formula & symmetry & system & experiment & functional & remark & result \\
\hline
calcite-type ScBO3 & R-3c & on the lattice of InBO3 & - & GGA-PBEsol & doubtful & hole eff. mass (directional harmonic avg.) 1.715 m_0 \\
Al3InP4 & I-42m & - & - & DFT-LDA & - & hole eff. mass (directional harmonic avg.) 0.311 m_0 \\
Cd2MgTe3 & I-4m2 & - & - & PBE+D3(BJ) & - & hole eff. mass (directional harmonic avg.) 0.248 m_0 \\
rock salt PbSe & - & - & hole mass = 0.34 m_e (halite) & GGA-PBE & - & hole eff. mass (directional harmonic avg.) 0.123 m_0 \\
Al3GaAs4 & P3m1 & - & - & mBJ & - & hole eff. mass (directional harmonic avg.) 0.305 m_0 \\
BN & P-6m2 & biaxially strained by -4.5% in the (0001) plane, cell otherwise fixed & - & optB88-vdW & doubtful & hole eff. mass (directional harmonic avg.) 0.869 m_0 \\
wurtzite AlN & P63mc & +3% uniaxial strain along [11-20] & - & GGA-PBEsol & - & hole eff. mass (directional harmonic avg.) 0.642 m_0; E_strained − E_unstrained 8.696 meV atom⁻¹; σ (uniaxial, tension positive) 8.782 GPa \\
rutile SnO2 & - & biaxially strained by +2.25% in the (001) plane, cell otherwise fixed & - & GGA-PBEsol & - & hole eff. mass (directional harmonic avg.) 1.461 m_0; E_strained − E_unstrained 13.22 meV atom⁻¹; mean biaxial stress (tension positive) 7.609 GPa \\
NaNCO & R3m & at 2.5 GPa & - & PW91 & - & hole eff. mass (directional harmonic avg.) 2.375 m_0 \\
rock salt CaS & - & +1% [001] uniaxial strain & - & PBEsol+D3 & - & hole eff. mass (directional harmonic avg.) 0.459 m_0 \\
PbSr3F8 & Pm-3m & - & - & GGA-PBEsol & - & hole eff. mass (directional harmonic avg.) 2.526 m_0; Hill shear modulus 31.49 GPa; E_Hill 82.80 GPa; ω_max(Γ) of the simulation cell 350.4 cm⁻¹; energy relative to the composition-weighted average of PbF2 and SrF2 in their Fm-3m forms -2.099 meV atom⁻¹; ν_VRH 0.315 \\
PbMgSeTe & R3m & - & - & DFT-LDA & doubtful: the gap is so narrow that the bands may be inverted & hole eff. mass (directional harmonic avg.) 0.265 m_0 \\
PbHg3F8 & Pm-3m & - & - & GGA-PBEsol & - & hole eff. mass (directional harmonic avg.) 2.482 m_0; Hill shear modulus 15.92 GPa; E_Hill 45.27 GPa; ω_max(Γ) of the simulation cell 350.2 cm⁻¹; longitudinal wave velocity of the polycrystalline aggregate 3.614 km/s \\
BeTe & F-43m & - & BeTe (F-43m): C11 = 89 GPa (film, Raman frequencies of folded acoustic phonons) & GGA-PBE & - & hole eff. mass (directional harmonic avg.) 0.284 m_0; Hill shear modulus 40.82 GPa; E_Hill 98.92 GPa; single-crystal elastic constant C11 97.75 GPa; single-crystal elastic constant C12 36.90 GPa \\
RbCsH2 & P4/mmm & - & - & GGA-PBEsol & - & hole eff. mass (directional harmonic avg.) 0.642 m_0; Hill shear modulus 8.12 GPa; E_Hill 19.63 GPa; ω_max(Γ) of the simulation cell 569.4 cm⁻¹; energy relative to the composition-weighted average of CsH and RbH in their Fm-3m forms 11.35 meV atom⁻¹; ν_VRH 0.210 \\
AlYN2 & P3m1 & - & - & GGA-PBEsol & - & hole eff. mass (directional harmonic avg.) 1.957 m_0; Hill shear modulus 42.27 GPa; E_Hill 115.1 GPa; single-crystal elastic constant C11 199.6 GPa; single-crystal elastic constant C12 93.21 GPa \\
wurtzite BAs & P6_3mc & - & - & GFN1-xTB (tight binding) & - & hole eff. mass (directional harmonic avg.) 0.263 m_0 \\
PtHfSi & F-43m & biaxial ε_∥ = +2.4%, (001) plane & - & GLLB-SC & - & hole eff. mass (directional harmonic avg.) 0.384 m_0 \\
zinc-blende CdS & F-43m & +2.4% biaxial strain in the (001) plane, other dimensions held & unstrained CdS (wurtzite, zincblende): hole mass = 0.8 m_e (300 K) & WC & - & hole eff. mass (directional harmonic avg.) 0.256 m_0; E_strained − E_unstrained 10.79 meV atom⁻¹; mean biaxial stress (tension positive) 2.797 GPa \\
BiNaSe2 & R-3m & - & - & GGA-PBE & doubtful & hole eff. mass (directional harmonic avg.) 0.753 m_0 \\
B2AsSb & R3m & +1.5% [0001] uniaxial strain & - & RPBE & - & hole eff. mass (directional harmonic avg.) 0.220 m_0; E_strained − E_unstrained 2.845 meV atom⁻¹; σ (uniaxial, tension positive) 3.687 GPa \\
Mg4TeSe3 & Cm & - & - & GGA-PBEsol & doubtful & hole eff. mass (directional harmonic avg.) 0.559 m_0 \\
AlBAs2 & P-4m2 & biaxial ε_∥ = -1%, (001) plane & - & PBE+D3(BJ) & - & hole eff. mass (directional harmonic avg.) 0.225 m_0; E_strained − E_unstrained 1.942 meV atom⁻¹; mean biaxial stress (tension positive) -1.754 GPa \\
ScYN2 & P3m1 & same cell size and shape as YAlN2 & - & DFT-LDA & - & hole eff. mass (directional harmonic avg.) 1.774 m_0 \\
Sn2GeSi & P-4m2 & - & - & r²SCAN & doubtful: the gap is so narrow that the bands may be inverted & hole eff. mass (directional harmonic avg.) 0.043 m_0 \\
zinc-blende BeS & F-43m & +1.6% uniaxial strain along [111] & - & r²SCAN & - & hole eff. mass (directional harmonic avg.) 0.477 m_0; E_strained − E_unstrained 2.224 meV atom⁻¹; σ (uniaxial, tension positive) 3.101 GPa \\
zinc blende SiGe & - & biaxial ε_∥ = -0.5%, (001) plane & - & GLLB-SC & - & hole eff. mass (directional harmonic avg.) 0.169 m_0 \\
alpha-alane (AlH3) & - & at 10 GPa & - & revPBE+D3(BJ) & - & hole eff. mass (directional harmonic avg.) 0.736 m_0 \\
GaScN2 & R-3m & at 8 GPa & - & DFT-LDA & - & hole eff. mass (directional harmonic avg.) 0.658 m_0 \\
α-quartz SiO2 & P3121 & +1% biaxial strain in the (0001) plane & - & DFT-LDA & doubtful & hole eff. mass (directional harmonic avg.) 3.362 m_0 \\
wurtzite ZnS & - & biaxial ε_∥ = +3%, (0001) plane & unstrained ZnS (P63mc): hole mass = 0.49 m_e (in the basal plane, top) & WC & - & hole eff. mass (directional harmonic avg.) 0.367 m_0 \\
wurtzite BeO & P63mc & - & - & r²SCAN & - & hole eff. mass (directional harmonic avg.) 1.042 m_0 \\